Computed values

Calculations on orthorhombic CuCo2Ge2 (Pmma, #51) with r2SCAN, from the Fermi surface yield a mean plasma frequency of 4.73 eV.

Calculations on TiTeS (P3m1) with r2SCAN+rVV10, from the Fermi surface yield a mean plasma frequency of 1.69 eV.

Calculations on hexagonal Ti2ZrN (P63/mmc, #194) with r2SCAN, from the Fermi surface yield a mean plasma frequency of 3.42 eV.

With r2SCAN, from the Fermi surface, we obtain for WC-type VN (P-6m2, #187) a mean plasma frequency of 1.63 eV. Experimentally, VN (Fm-3m) has a plasma energy of 8.04 eV (film, 295 K, Drude-Lorentz fit to published optical spectra).

With r2SCAN, from the Fermi surface, we obtain for ZrTe (P-6m2) a mean plasma frequency of 1.04 eV.

Calculations on W4Ni2C (Fd-3m) with r2SCAN, from the Fermi surface yield a mean plasma frequency of 3.58 eV.

Calculations on monoclinic Al3InSr2 (Cm, #8) with r2SCAN, from the Fermi surface yield a mean plasma frequency of 2.48 eV.

With r2SCAN+rVV10, from the Fermi surface, we obtain for Y5Sb4Te (Immm) a mean plasma frequency of 3.09 eV.

With r2SCAN, from the Fermi surface, we obtain for rhombohedral ZnRh3Sr2 (R-3m, #166) a mean plasma frequency of 3.08 eV.

Calculations on cubic TaBaO3 (Pm-3m, #221) with r2SCAN, from the Fermi surface yield a mean plasma frequency of 4.89 eV.

With r2SCAN, from the Fermi surface, we obtain for rhombohedral ZrHfN2 (R-3m, #166) a mean plasma frequency of 7.85 eV.

Calculations on Nb2Ga3 (Fdd2) with r2SCAN, from the Fermi surface yield a mean plasma frequency of 3.54 eV.

Calculations on tetragonal Y4AsSe3 (I4/mmm, #139) with r2SCAN, from the Fermi surface yield a mean plasma frequency of 5.03 eV.

Calculations on orthorhombic Ti3C2N (Immm, #71) with r2SCAN, from the Fermi surface yield a mean plasma frequency of 5.35 eV.

With r2SCAN+rVV10, from the Fermi surface, we obtain for orthorhombic MgLi3Ge (Cmcm, #63) a mean plasma frequency of 3.69 eV.

With r2SCAN, from the Fermi surface, we obtain for orthorhombic PtHf2N (Cmcm, #63) a mean plasma frequency of 4.15 eV.

With r2SCAN, from the Fermi surface, we obtain for rhombohedral Sn4Au5Sb (R-3m, #166) a mean plasma frequency of 8.15 eV.

Calculations on B2 AuY (Pm-3m, #221) with r2SCAN+rVV10, from the Fermi surface yield a mean plasma frequency of 5.64 eV.

With r2SCAN, from the Fermi surface, we obtain for monoclinic Au3Pd4 (C2/m, #12) a mean plasma frequency of 4.72 eV.

Calculations on orthorhombic Ni6WV (Pmm2, #25) with r2SCAN, from the Fermi surface yield a mean plasma frequency of 2.99 eV.

With r2SCAN, from the Fermi surface, we obtain for orthorhombic SnPd3Mg (Cmcm, #63) a mean plasma frequency of 6.10 eV.

Calculations on hexagonal Zr2HfN (P63/mmc, #194) with r2SCAN, from the Fermi surface yield a mean plasma frequency of 3.53 eV.

With r2SCAN+rVV10, from the Fermi surface, we obtain for D022 Al3Nb a mean plasma frequency of 1.63 eV.

Calculations on Cu2HfGa (P63/mmc) with r2SCAN, from the Fermi surface yield a mean plasma frequency of 4.00 eV.

Calculations on B1 TiO with r2SCAN, from the Fermi surface yield a mean plasma frequency of 5.64 eV.

With r2SCAN+rVV10, from the Fermi surface, we obtain for HgSn2As2 (R-3m) a mean plasma frequency of 5.33 eV.

Calculations on Ti3GaC2 (P63/mmc) with r2SCAN, from the Fermi surface yield a mean plasma frequency of 3.60 eV.

Calculations on rhombohedral Sc4SeS2 (R-3m, #166) with r2SCAN, from the Fermi surface yield a mean plasma frequency of 1.50 eV.

With r2SCAN, from the Fermi surface, we obtain for trigonal Bi2Mg2La (P-3m1, #164) a mean plasma frequency of 3.19 eV.

Calculations on tetragonal AlAu3Cu4 (P4/mmm, #123) with r2SCAN, from the Fermi surface yield a mean plasma frequency of 7.75 eV.

With r2SCAN, from the Fermi surface, we obtain for hexagonal V2SiC (P63/mmc, #194) a mean plasma frequency of 3.49 eV.

With r2SCAN, from the Fermi surface, we obtain for Sr2Zn3Ge (Pmm2) a mean plasma frequency of 4.04 eV.